Calculations on defect chalcopyrite CdGa2Se4 (I-4) (-0.75% biaxial strain in the (110) plane) with DFT-PBE yield a harmonic average of the effective mass of holes over crystal directions of 0.318 m_e, an E(ε) − E(0) of 0.795 meV/atom and an average in-plane normal stress (+ tensile, − compressive) of -0.512 GPa. With GLLB-SC, we obtain for Ga₆AlInP₈ (Pm) a harmonic average of the effective mass of holes over crystal directions of 0.256 m_e. Calculations on Ba₂HfZrO₆ (Fm3̄m) ((001) biaxial strain, ε = -2%) with DFT-PBEsol (remark: doubtful) yield a harmonic average of the effective mass of holes over crystal directions of 1.166 m_e. Calculations on GaAl3N4 (Cm) (+0.5% biaxial strain in the (001) plane) with DFT-PBEsol yield a harmonic average of the effective mass of holes over crystal directions of 0.700 m_e, an E(ε) − E(0) of 0.590 meV/atom and an average in-plane normal stress (+ tensile, − compressive) of 1.880 GPa. With DFT (r2SCAN), we obtain for GeSi₂O₆ (C2) (remark: doubtful) a harmonic average of the effective mass of holes over crystal directions of 3.272 m_e. With PBE+D3(BJ), we obtain for Cd₂Zr₂P₃Cl₃ (C2/m) (cell parameters taken from Cd₂Ti₂P₃Cl₃) (remark: doubtful) a harmonic average of the effective mass of holes over crystal directions of 0.588 m_e. Calculations on RbOH (rubidium hydroxide) (Cmcm) ([010]–[001] shear strain: +4.5%) with optB86b-vdW yield a harmonic average of the effective mass of holes over crystal directions of 1.928 m_e. With DFT (r2SCAN), we obtain for ordered Mg₀.₅Cd₀.₅Te (P3m1) ((0001)-plane biaxial strain: +1.5%, cell clamped out of plane) a harmonic average of the effective mass of holes over crystal directions of 0.333 m_e. With DFT-PBE, we obtain for SnMgGe2N4 (Cm) (+2.4% biaxial strain in the (001) plane) (remark: doubtful) a harmonic average of the effective mass of holes over crystal directions of 1.020 m_e. Calculations on Th₂CeO₆ (Immm) (+0.8% strain applied along the [001] axis) with DFT (r2SCAN) (remark: doubtful) yield a harmonic average of the effective mass of holes over crystal directions of 1.302 m_e. Calculations on BaSrZrTiO₆ (Pmm2) with DFT-PBEsol (remark: doubtful) yield a harmonic average of the effective mass of holes over crystal directions of 1.276 m_e. With DFT-PBEsol, we obtain for LiZnPO₄ (lithium zinc phosphate) (Pnma) (remark: doubtful) a harmonic average of the effective mass of holes over crystal directions of 2.181 m_e. With r2SCAN+D3(BJ)-ATM, we obtain for BiPO₅ (Cc) a harmonic average of the effective mass of holes over crystal directions of 2.346 m_e. With r2SCAN+D3(BJ), we obtain for H₁₂CuGeN₂O₆ (P1̄) (cell parameters taken from H₁₂CuSnN₂O₆) a harmonic average of the effective mass of holes over crystal directions of 2.439 m_e and a maximum atom-resolved spin moment of 0.642 Bohr magnetons. Calculations on ScIn2GaO6 (R3) (+0.75% biaxial strain in the (0001) plane) with DFT-PBEsol yield a harmonic average of the effective mass of holes over crystal directions of 1.671 m_e, an E(ε) − E(0) of 1.289 meV/atom and an average in-plane normal stress (+ tensile, − compressive) of 2.570 GPa. With DFT (LDA), we obtain for a two-dimensional crystal of Sb₂S₃ (antimony sulfide) (uniaxially strained in-plane by +2%, normal to a shortest lattice vector, remaining dimensions unchanged) (remark: doubtful: the k-points may have missed a band edge, or a crossing of bands) a harmonic average of the effective mass of holes over crystal directions of 1.854 m_e. Calculations on NaMnBi (P4/nmm) (-1.5% biaxial strain in the (110) plane) with DFT (r2SCAN) yield a harmonic average of the effective mass of holes over crystal directions of 0.272 m_e, a maximum atom-resolved spin moment of 4.177 Bohr magnetons, an E(ε) − E(0) of 2.105 meV/atom and an average in-plane normal stress (+ tensile, − compressive) of -0.878 GPa. Measurements on unstrained NaMnBi (P4/nmm) find an ordered moment of 4.5 μB (powder, for Mn, 16 K, neutron diffraction). Calculations on Ba₄HfZr₃O₁₂ (Im3̄m) with DFT (LDA) (remark: doubtful) yield a harmonic average of the effective mass of holes over crystal directions of 1.148 m_e. With DFT-PBEsol, we obtain for InAl₂P₃ (P3m1) a harmonic average of the effective mass of holes over crystal directions of 0.350 m_e. Calculations on SrCaSn2O6 (P4/mmm) (on the lattice of SrPbSn2O6) with mBJ (remark: doubtful) yield a harmonic average of the effective mass of holes over crystal directions of 1.274 m_e. With DFT-PBE, we obtain for PbMg3S4 (R3m) (remark: doubtful) a harmonic average of the effective mass of holes over crystal directions of 2.279 m_e. With DFT-PBEsol, we obtain for ordered Si₂.₅Ge₀.₅N₄ (Pm) ((001) biaxial strain, ε = +3%) a harmonic average of the effective mass of holes over crystal directions of 1.038 m_e. With DFT (LDA), we obtain for K₅Sr₂Sb₃ (I4/mmm) a harmonic average of the effective mass of holes over crystal directions of 0.513 m_e. With DFT (r2SCAN), we obtain for Pb₂ZrTiO₆ (PZT 50/50) (Imm2) ([001]–[010] shear strain: +2.25%) a harmonic average of the effective mass of holes over crystal directions of 0.589 m_e, an E(ε) − E(0) of 0.248 meV/atom and a shear stress τ of 0.987 GPa.